Computed values

| Compound | Symmetry | System | Method | Remark | Result | experimental value |
|---|---|---|---|---|---|---|
| Ti<sub>2</sub>Si<sub>3</sub>C<sub>5</sub> | R3m | - | PET-MAD-S 1.6 (machine-learned potential) | without LO-TO splitting | highest optical phonon frequency at Γ 847 cm^-1 | - |
| Ni<sub>3</sub>SO<sub>6</sub> | R3 | - | SevenNet-0 (machine-learned potential) | not the ground state | volume per atom 9.3 Å³ per atom | - |
| Li2MgSb2O7 | I4/mmm | at 3 GPa | PBE | doubtful | reciprocal of the direction-averaged inverse hole effective mass 2.132 m_e | - |
| MnFe<sub>2</sub>Ni<sub>9</sub> | Cmmm | - | PBE | - | net spin moment 1.21 μ_B/atom | - |
| GeScSbTe<sub>4</sub> | I-4m2 | [001] axis strained uniaxially by +1.5% | HSE06 | - | calculated E<sub>gap</sub> 0.00 eV | - |
| ZnAs | Pbca | +2.4% uniaxial strain along [010], other dimensions held | PBE+D3(BJ) | doubtful: the k-points may have missed a band edge, or a crossing of bands | calculated direct gap E<sub>g</sub>,dir 0.460 eV | - |
| Zr<sub>3</sub>N<sub>2</sub>O<sub>3</sub> | Cmcm | [001] axis strained uniaxially by -1% | PBEsol | - | calculated direct gap E<sub>g</sub>,dir 2.958 eV | - |
| GaN | P6<sub>3</sub>/mmc | - | LDA | - | electron effective mass m* 0.21 m_e | GaN (P63mc): electron mass 0.22 m_e (300 K, experimental literature value) |
| Ge<sub>11</sub>Si | Cm | - | optB86b-vdW | doubtful: it includes the strain energy of another functional's geometry | formation energy from the elements 0.02 eV/atom | - |
| GePbC<sub>2</sub> | R3m | - | MACE-MPA-0 (machine-learned potential) | doubtful: it relaxed to a cell whose proportions differ from the given one's by over 8% | volume per atom 17.1 Å³ per atom | - |
| ScAlN<sub>2</sub> | P4/mmm | +1% equibiaxial strain in (001) | PBE | - | lattice parameter along the a axis 3.093 Å; c 4.321 Å; density 4.014 g/cm^3; mean distance to the closest neighbouring atom 2.161 Å; shortest Sc–X distance (X in the first shell) 2.161 Å; d<sub>max</sub> from Sc to its first coordination shell 2.187 Å | - |
| zinc-blende AlP | - | - | rSCAN | - | volume per atom 20.5 Å³ per atom | - |
| W3Hf5Si6Ge2 | Pmm2 | - | PBEsol | - | DOS near E<sub>F</sub> (about ±0.4 eV) 0.448 states/eV per atom | - |
| In3AlNSb3 | Pmm2 | +1% biaxial strain in the (001) plane | PBE | - | calculated E<sub>gap</sub> 0.00 eV | - |
| GeBi<sub>2</sub>Te<sub>4</sub> | - | isolated sheet, +2% uniaxial strain along the shortest lattice vector | PBEsol | - | mean distance to the closest neighbouring atom 2.998 Å; thickness excluding van der Waals radii 10.85 Å; shortest Te–X distance (X in the first shell) 2.964 Å; d<sub>max</sub> from Te to its first coordination shell 3.240 Å; transverse in-plane strain ε<sub>trans</sub> -0.462 % | - |
| TaNb3Bi4 | Pmm2 | +2% uniaxial strain along [001] | PBE | - | energy relative to the unstrained structure 2.105 meV per atom; applied uniaxial stress (σ > 0 for tension) 1.470 GPa | - |
| MoSeTe | Pm | (001)-plane biaxial strain: +1.6%, cell clamped out of plane | rev-vdW-DF2 | - | mean distance to the closest neighbouring atom 2.616 Å; shortest Se–X distance (X in the first shell) 2.549 Å; d<sub>max</sub> from Se to its first coordination shell 2.582 Å | - |
| Hf<sub>2</sub>TaNbC<sub>4</sub> | Imma | Imma configuration, 62% heteroatomic pairs | SCAN | - | calculated E<sub>gap</sub> 0.00 eV | - |
| hexagonal La<sub>2</sub>O<sub>3</sub> | P-3m1 | +1.5% equibiaxial strain in (0001) | PBEsol | - | energy relative to the unstrained structure 4.872 meV per atom; mean in-plane stress σ<sub>∥</sub> (positive = tensile) 3.303 GPa | - |
| ErS | F-43m | -1.5% equibiaxial strain in (001) | PBE | - | volume per atom 29.9 Å³ per atom | unstrained ErS (Fm-3m): volume 20.15 Å³/atom (diffraction) |
| CdCoF<sub>4</sub> | I4<sub>1</sub>/a | - | PBE+U | - | largest single-site spin moment (m<sub>max</sub>) 2.790 μ_B | - |
| BiSbSe<sub>3</sub> | R3m | - | PBEsol+D3 | - | formation energy from the elements -0.35 eV/atom | - |
| La<sub>8</sub>N<sub>4</sub>S<sub>3</sub>Se<sub>3</sub> | Pm | -1.5% equibiaxial strain in (001) | PBEsol | - | lattice parameter along the a axis 6.946 Å; unit cell dimension b 3.984 Å; c 15.58 Å; density 5.780 g/cm^3; mean distance to the closest neighbouring atom 2.553 Å; shortest N–X distance (X in the first shell) 2.321 Å | - |
| PtNi2PdGe2Si2 | Pm | on the lattice of PtCoNi2Ge2Si2 | PBEsol | - | mean distance to the closest neighbouring atom 2.312 Å; average Pd-site bond length (10 nearest neighbors) 2.609 Å | - |
| Bi<sub>2</sub>SbTe<sub>3</sub> | P-3m1 | - | r2SCAN | - | DOS near E<sub>F</sub> (about ±0.2 eV) 0.607 states/eV per atom | - |
| MoVS<sub>2</sub>Te<sub>2</sub> | P-6m2 | - | LDA | - | DOS near E<sub>F</sub> (about ±0.2 eV) 0.682 states/eV per atom; spin polarisation near the Fermi level -6.06 %; largest single-site spin moment (m<sub>max</sub>) 0.430 μ_B | - |
| Hf<sub>2</sub>NbCN<sub>2</sub> | Imm2 | - | PBE | - | DOS near E<sub>F</sub> (about ±0.2 eV) 0.320 states/eV per atom; direction-averaged Drude plasma frequency 6.453 eV; direction-averaged ρλ 9.409 10⁻¹⁶ Ω m² | - |
| cubic WO<sub>3</sub> | - | +1.5% equibiaxial strain in (110) | PBEsol | doubtful | electron effective mass m* 0.23 m_e | unstrained WO3 (P21/c): electron mass 0.9 m_e (298 K, approximate value) |
| Ge<sub>2</sub>O<sub>3</sub>H<sub>2</sub> | R-3 | sheared by +0.75% between the [11-20] and [1-100] axes | HSE06@PBE | - | calculated E<sub>gap</sub> 6.05 eV | - |
| MgSiP2 | Pna21 | - | HSE03 | - | calculated E<sub>gap</sub> 2.38 eV | MgSiP2 (chalcopyrite, I-42d): band gap 2.34 eV (UV-vis-NIR transmittance) |
| InBN<sub>2</sub> | Pmmn | - | rev-vdW-DF2 | - | formation energy from the elements -0.08 eV/atom | - |
| wurtzite AlN | P6<sub>3</sub>mc | [0001] axis strained uniaxially by -0.8% | r2SCAN | - | volume per atom 10.3 Å³ per atom | unstrained AlN (P63mc): volume 10.43 Å³/atom (diffraction) |